| Compound | Space group | System | Theory | Theoretical smallest direct gap [eV] | experiment |
|---|---|---|---|---|---|
| fergusonite lanthanum niobate | - | +2.4% biaxial strain in the (001) plane, other dimensions held | HSE06 | 5.531 | LaNbO4 (C2/c): optical gap 4.35 eV (from a fit that allows for excitons, at an unstated temperature, by diffuse reflectance, on a powder) |
| monoclinic ordered In₂Se₂.₅S₀.₅ | Pm | - | r2SCAN | 1.181 | - |
| sphalerite (zinc sulphide) | - | +1% biaxial strain in the (110) plane | evGW0@r²SCAN | 3.632 | unstrained ZnS (zincblende, F-43m): band gap 3.54 eV (300 K, direct) |
| PbZn3Se3Te | Pmm2 | - | HISS | 2.077 | - |
| K2SnH6 | P-3m1 | - | WC | 1.072 | - |
| triclinic AgTeO | P1 | -3% biaxial strain in the (001) plane | HSE12 | 1.844 | - |
| SrCaPI | R3m | on the lattice of SrCaAsI | LMBJ | 2.534 | - |
| hexagonal Y₂TeSeH₂ | P6̄m2 | - | HISS | 2.651 | - |
| monoclinic Na₂CuAg₃Cl₆ | C2 | -3.6% biaxial strain in the (100) plane, other dimensions held | WC | 1.052 | - |
| trigonal Al₂Ga₄As₃Sb₃ | P3m1 | - | HSE06 | 0.537 | - |
| monoclinic Ag₂CdSiSeTe₃ | Cm | - | BEEF-vdW | 0.254 | - |
| alpha-AgGaO2 | R-3m | - | rMS-RPBEl | 1.891 | AgGaO2 (Pna21): band gap 2.19 eV (powder) |